First-principles data

Within HSE06 hybrid DFT, perovskite KUO3 is found to have a formation enthalpy of -3.2 eV atom⁻¹. In the lab, KUO3 (Pm-3m) shows a formation enthalpy of -3.1568 eV/atom (powder, 298.15 K, solution calorimetry). CsTaS5 (space group P2_1) was studied in r2SCAN+rVV10, where its formation enthalpy equals -0.9 eV atom⁻¹. Within r2SCAN+rVV10, Cs2Sn2Se5 (space group I-42m) is found to have a formation enthalpy of -0.8 eV atom⁻¹. Within r2SCAN meta-GGA, Cs2TeO4 (space group Pnma) is found to have a formation enthalpy of -1.5 eV atom⁻¹. Li2BaGe (space group Pmmn) was studied in r2SCAN+rVV10, where its formation enthalpy equals -0.5 eV atom⁻¹. Sr2NbMoO6 (space group P4/mbm) was studied in r2SCAN meta-GGA, where its formation enthalpy equals -2.9 eV atom⁻¹. VW2Ir4Ga (space group Pmm2) was studied in r2SCAN meta-GGA, where its formation enthalpy equals -0.3 eV atom⁻¹. B2 PdAl was studied in DFT (PBE), where its formation enthalpy equals -0.9 eV atom⁻¹. In the lab, PdAl (phase not stated) shows a formation enthalpy of -39 kcal/mol (298 K). Within DFT (PBE), Cs8Te3 (space group Pm-3m) is found to have a formation enthalpy of -0.8 eV atom⁻¹. Within r2SCAN meta-GGA, KCrAs2Se7 (space group C2) is found to have a formation enthalpy of -0.4 eV atom⁻¹. GdPt2 (space group Pnma) was studied in r2SCAN meta-GGA, where its formation enthalpy equals -1.0 eV atom⁻¹. When GdPt2 (Fd-3m) is measured, the formation enthalpy is -299.9 kJ/mol (powder, direct synthesis calorimetry). Within HSEsol, Tl3BrF2 (space group P21/m) is found to have a formation enthalpy of -1.4 eV atom⁻¹. Within r2SCAN meta-GGA, TbLuS3 (space group Cmcm) is found to have a formation enthalpy of -2.4 eV atom⁻¹. NaMo2O4 (space group P21/m) was studied in DFT (PBEsol), where its formation enthalpy equals -2.0 eV atom⁻¹. Within DFT (PBE), CuAl2-type Zr2Fe is found to have a formation enthalpy of -0.2 eV atom⁻¹. Ta2Si (space group P4/nmm) was studied in r2SCAN meta-GGA, where its formation enthalpy equals -0.4 eV atom⁻¹. Experiment gives Ta2Si (I4/mcm) a formation enthalpy of -127 kJ/mol (298 K). Cs2MoO2F4 (space group Imm2) was studied in r2SCAN+rVV10, where its formation enthalpy equals -2.8 eV atom⁻¹. Within r2SCAN+rVV10, ZnIn2Te4 (space group I-42m) is found to have a formation enthalpy of -0.5 eV atom⁻¹. Within r2SCAN meta-GGA, MoBr6Cl2 (space group P21/m) is found to have a formation enthalpy of -0.5 eV atom⁻¹. LiTiCl4 (space group Fmmm) was studied in r2SCAN+rVV10, where its formation enthalpy equals -2.0 eV atom⁻¹. LuNi4SnB (space group F-43m) was studied in r2SCAN meta-GGA, where its formation enthalpy equals -0.1 eV atom⁻¹. Ba4(Se2)(HF2)2F4 (space group I4/mmm) was studied in r2SCAN+rVV10, where its formation enthalpy equals -3.1 eV atom⁻¹. Within r2SCAN+U, CeNb3O9 (space group Ima2) is found to have a formation enthalpy of -3.2 eV atom⁻¹. Within r2SCAN+U+rVV10, LiAg8Ti4Cl24 (space group C2/m) is found to have a formation enthalpy of -1.3 eV atom⁻¹. NaAlS2 (space group R-3m) was studied in r2SCAN meta-GGA, where its formation enthalpy equals -1.4 eV atom⁻¹. Within r2SCAN+U, LiCo2P3O10 (space group P2_1/m) is found to have a formation enthalpy of -2.3 eV atom⁻¹. WMnB (space group Pnma) was studied in DFT (PBE), where its formation enthalpy equals -0.4 eV atom⁻¹. Within r2SCANh, Be2GeSiN4 (space group I-4) is found to have a formation enthalpy of -1.1 eV atom⁻¹. Within r2SCAN meta-GGA, Bi3SbO7 (space group P-1) is found to have a formation enthalpy of -1.4 eV atom⁻¹. Within r2SCAN+rVV10, Ca7N (space group R-3) is found to have a formation enthalpy of -0.3 eV atom⁻¹. Within DFT (PBE), ThTe (space group P-6m2) is found to have a formation enthalpy of -1.1 eV atom⁻¹. Within r2SCAN meta-GGA, Y2NiAu (space group Fm-3m) is found to have a formation enthalpy of -0.6 eV atom⁻¹.